DFT results

- ordered CdSe0.5Te0.5 (space group No. 160): PET-OMat-S+D3(BJ) (machine-learned potential) elastic modulus C44 9.31 GPa, Poisson's ratio νH in the Hill approximation 0.375, longitudinal acoustic velocity (polycrystalline average) 3.219 km/s, speed of sound (shear waves, polycrystal) 1.440 km/s, θD from the mean sound velocity 152.9 K
- PbGe5C6 (space group No. 156): PET-MAD-S 1.6 (machine-learned potential) elastic modulus C44 102.7 GPa, Poisson's ratio νH in the Hill approximation 0.198, longitudinal acoustic velocity (polycrystalline average) 6.895 km/s, speed of sound (shear waves, polycrystal) 4.231 km/s, θD from the mean sound velocity 592.2 K
- ZnTiCTe (space group R3m): PBE elastic modulus C44 6.89 GPa
- ZrO2 (space group No. 225), lattice fixed to that of CeO2: r2SCAN+rVV10 elastic modulus C44 17.23 GPa, Poisson's ratio νH in the Hill approximation 0.278 [lab value: unstrained ZrO2 (cubic, Fm-3m): C44 60 GPa (single crystal), Poisson's ratio 0.31 (298 K)]
- IrRhAl6 (space group P-6m2): PET-OMAD-S (machine-learned potential) elastic modulus C44 35.97 GPa, Poisson's ratio νH in the Hill approximation 0.368, longitudinal acoustic velocity (polycrystalline average) 5.711 km/s, speed of sound (shear waves, polycrystal) 2.609 km/s, θD from the mean sound velocity 361.0 K
- PbCaVO4 (space group No. 107): PET-OMat-S (machine-learned potential) elastic modulus C44 27.49 GPa, Poisson's ratio νH in the Hill approximation 0.350, longitudinal acoustic velocity (polycrystalline average) 5.138 km/s, speed of sound (shear waves, polycrystal) 2.469 km/s, θD from the mean sound velocity 347.2 K
- S (space group No. 152): PET-MAD-S 1.6+D3(BJ) (machine-learned potential) elastic modulus C44 7.91 GPa, Poisson's ratio νH in the Hill approximation 0.286 [lab value: S (amorphous, glassy): Poisson's ratio 0.379 (273 K)]
- GaAs (space group No. 166), lattice fixed to that of GaP: PBEsol elastic modulus C44 37.54 GPa, Poisson's ratio νH in the Hill approximation 0.330, longitudinal acoustic velocity (polycrystalline average) 5.379 km/s, speed of sound (shear waves, polycrystal) 2.707 km/s, θD from the mean sound velocity 332.0 K [lab value: unstrained GaAs (F-43m): Poisson's ratio 0.24, longitudinal speed of sound 5.24 km/s, transverse speed of sound 3.35 km/s (single crystal, 300 K, piezoelectrically active shear mode), Debye temperature 350 K]
- MgZnSn2O6 (space group No. 146): rigid-ion Morse (force field) elastic modulus C44 47.17 GPa, Poisson's ratio νH in the Hill approximation 0.312, longitudinal acoustic velocity (polycrystalline average) 6.158 km/s, speed of sound (shear waves, polycrystal) 3.221 km/s, θD from the mean sound velocity 477.6 K
- β′-AuZn: PBE+D3(BJ) elastic modulus C44 59.67 GPa, Poisson's ratio νH in the Hill approximation 0.419 [lab value: C44 54.52 GPa (single crystal, ultrasonic pulse echo)]
- ordered HgS0.5Te0.5 (space group No. 115): PET-OMat-S (machine-learned potential) elastic modulus C44 17.01 GPa, Poisson's ratio νH in the Hill approximation 0.355, longitudinal acoustic velocity (polycrystalline average) 2.832 km/s, speed of sound (shear waves, polycrystal) 1.341 km/s, θD from the mean sound velocity 141.9 K
- 21R-SiC: Tersoff (force field) elastic modulus C44 159.7 GPa, Poisson's ratio νH in the Hill approximation 0.181, theoretical Vickers hardness (Hv, empirical model) 27.49 GPa, longitudinal acoustic velocity (polycrystalline average) 12.05 km/s, speed of sound (shear waves, polycrystal) 7.525 km/s, θD from the mean sound velocity 1132 K [lab value: longitudinal speed of sound 13270 m/s, or 13.27 km/s (21R, 300 K); SiC (P63mc): Vickers hardness 23.4 GPa (ceramic, pressureless sintered Regular Hexoloy, residual porosity, density 3.152 g/cm3, 1 kg load indentation); SiC (adamantine): Debye temperature 1185 K (single crystal); SiC (phase not stated): Poisson's ratio 0.19 (298 K), transverse speed of sound 7750 m/s (ceramic, ultrasonic pulse-echo)]
- Pt: revTPSS elastic modulus C44 75.28 GPa, Poisson's ratio νH in the Hill approximation 0.399, longitudinal acoustic velocity (polycrystalline average) 4.174 km/s, speed of sound (shear waves, polycrystal) 1.713 km/s, θD from the mean sound velocity 233.9 K [lab value: C44 73.4 GPa (single crystal, 300 K, inelastic X-ray scattering), Poisson's ratio 0.39, longitudinal speed of sound 3.96 km/s (polycrystal, 293 K), transverse speed of sound 1.67 km/s (298 K), Debye temperature 226 K (from elastic constants, derived from measured sound speeds)]
- L12 Ni3Pd: PBE elastic modulus C44 110.8 GPa, largest atomic spin magnetic moment 0.740 Bohr magnetons, Poisson's ratio νH in the Hill approximation 0.307, longitudinal acoustic velocity (polycrystalline average) 5.517 km/s, speed of sound (shear waves, polycrystal) 2.913 km/s, θD from the mean sound velocity 422.4 K
- Co4InZn (space group No. 187): PET-OMat-S (machine-learned potential) elastic modulus C44 10.21 GPa
- ZrZn3 (space group No. 221), lattice fixed to that of TiZn3: LDA elastic modulus C44 117.3 GPa, Poisson's ratio νH in the Hill approximation 0.326, longitudinal acoustic velocity (polycrystalline average) 5.936 km/s, speed of sound (shear waves, polycrystal) 3.017 km/s, θD from the mean sound velocity 419.1 K